Within r2SCAN+rVV10, calcium samarium oxyborate (Cm) (remark: 4f moments left out) is found to have a net moment of 0.00 μB/atom.
Within r2SCAN+rVV10, the (100) surface plane of sodium plumbite (Pbcn) is found to have a surface energy of 0.23 J/m2.
Within Boltzmann equation in r2SCAN, perovskite praseodymium scandium oxide is found to have a share of the lattice thermal conductivity that is tunnelling between modes at 300 K by the Boltzmann equation in r2SCAN of 7.35 %, a ratio of the best direction's lattice thermal conductivity to the worst's at 300 K by the Boltzmann equation in r2SCAN of 1.17, a lattice thermal conductivity in r2SCAN at 300 K in the worst direction of 5.12 W/(m K), a mean width of the phonons, as a share of their frequency, at 300 K by the Boltzmann equation in r2SCAN of 2.39 % and a mean lattice thermal conductivity at 300 K by the Boltzmann equation in r2SCAN of 5.54 W/(m K).
Within r2SCAN+rVV10, the (012) surface plane of Nb8Ru (Fmmm) is found to have a surface energy of 2.84 J/m2.
Al2Si2O7 (C2/c) was studied in AMSET without the carriers' screening of phonons (r2SCAN's bands fitted to HSE06's, with spin-orbit coupling), where its share of polar phonons in the pure crystal's scattering of holes at 600 K equals 96 %, its ratio of the best axis's peak power factor with holes at 600 K by AMSET to the worst axis's at that doping equals 1.5, its peak power factor with holes at 600 K by AMSET along the best axis equals 1.9 μW/(cm K²), its conductivity with 10¹⁹ holes per cm³ at 600 K by AMSET equals 1 S/cm and its mobility with 10¹⁹ holes per cm³ at 600 K by AMSET equals 1 cm²/(V s).
Within r²SCAN, U2RuC2 (I4/mmm) is found to have a shear modulus of 51 GPa and a Young's modulus of 140 GPa.
The (310) surface plane of LaMg8Al4 (I4/mmm) was studied in r²SCAN, where its surface energy equals 0.90 J/m2.
Na2ReBr6 (R-3) was studied in HSE06 with spin-orbit coupling where it matters, at 300 K (remark: without spin-orbit coupling), where its density-of-states mass of the electrons in HSE06 equals 5.93 mₑ.
olivine-type magnesium thioaluminate was studied in r²SCAN, where its bulk modulus equals 71 GPa.
Experiment gives Ca2GeO4 (Pnma) a volume of 14.46 Å³/atom (295 K, diffraction). Within r2SCAN0, dicalcium germanate (Cmc2_1) is found to have a volume of 11.4 Å³/atom.
Mo2SBr2 (Cmcm) was studied in r2SCAN+rVV10, where its bulk modulus equals 34 GPa.
The (001) surface plane of AgMg2AlTe4 (I-4) was studied in r2SCAN+rVV10, where its surface energy equals 0.50 J/m2.
GaTi4N3 (P63/mmc) was studied in r²SCAN, where its net moment equals 0.00 μB/atom.
Within r²SCAN, the (001) surface of orthorhombic Sr2Si (Pnma) is found to have a surface energy of 0.58 J/m2.
Li6Sr2Mg (P-3m1) was studied in r2SCAN, from the Fermi surface, where its mean plasma frequency equals 3.61 eV.
Within r²SCAN, Sr2Pd3Bi4 (I4/mmm) is found to have a volume of 26.9 Å³/atom.
Ca2Ni2In (Cmmm) was studied in r²SCAN, where its spin polarisation of the current, negative for the minority spin equals 12 %, its lowest plasma frequency of any direction equals 4.37 eV, its highest plasma frequency of any direction equals 4.52 eV, its resistivity times mean free path equals 13.8 10⁻¹⁶ Ω m², its resistivity times mean free path, along the best axis equals 12.4 10⁻¹⁶ Ω m² and its resistivity times mean free path, along the worst axis equals 15.6 10⁻¹⁶ Ω m².
The (10-13) surface of RbSc(SO4)2 (P-3m1) was studied in r2SCAN+rVV10 (remark: perhaps lowered by a distortion), where its surface energy equals 0.52 J/m2.
Sr3TiTa4O15 (Pc) was studied in r²SCAN, where its net moment equals 0.00 μB/atom.
Within r²SCAN, the (101) surface plane of Sc5Se6 (C2/m) is found to have a work function of 3.39 eV.
The (010) surface of Rb3NaTe2 (Pmn21) was studied in r²SCAN (remark: may be polar), where its surface energy equals 0.31 J/m2.
indium orthovanadate (Cmcm) was studied in HSE06+D3, where its energy of formation equals -2.09 eV/atom.
Within r2SCAN+rVV10, MgGa2SiN4 (I-42m) is found to have an energy of formation of -1.03 eV/atom.
Within r²SCAN, the (203) surface plane of Er3TlS (Pnma) is found to have a surface energy of 1.13 J/m2.
double perovskite Ba2InSbO6 was studied in HSE, where its theoretical least direct gap equals 2.62 eV.
Sr2Rh2Zn (Immm) was studied in r²SCAN, where its resistivity at 300 K of a square wire 8 nm wide in r2SCAN equals 29.1 μΩ cm.
Within r²SCAN, Ba3Sc2WO9 (P-3m1) is found to have a net moment of 0.00 μB/atom.
Within r²SCAN, the (100) surface plane of ScNiP (Pnma) (spin polarisation off) is found to have a surface energy of 2.00 J/m2.
beta-niobium(V) oxynitride was studied in r2SCANh, of the electrons alone, at long wavelengths, where its birefringence equals 0.292 and its refractive index equals 2.936.
Within HSE, tapiolite-(Mn) (manganese(II) tantalate) is found to have a highest vibration at Γ, without the longitudinal shift, in HSE06 of 897 cm⁻¹, a strength of the strongest infrared line in HSE06 of 3975 km/mol per formula unit, a strength per volume of all the infrared lines in HSE06 of 128.56 km/mol per Å³ and a share of the strongest infrared line in the strength of all, in HSE06 of 29 %.
Ca2YIr4Ge4 (I-42m) was studied in r2SCAN, from the Fermi surface, where its mean plasma frequency equals 2.58 eV.
Within r²SCAN, Au3In2Ga (Cmcm) is found to have a bulk modulus of 89 GPa.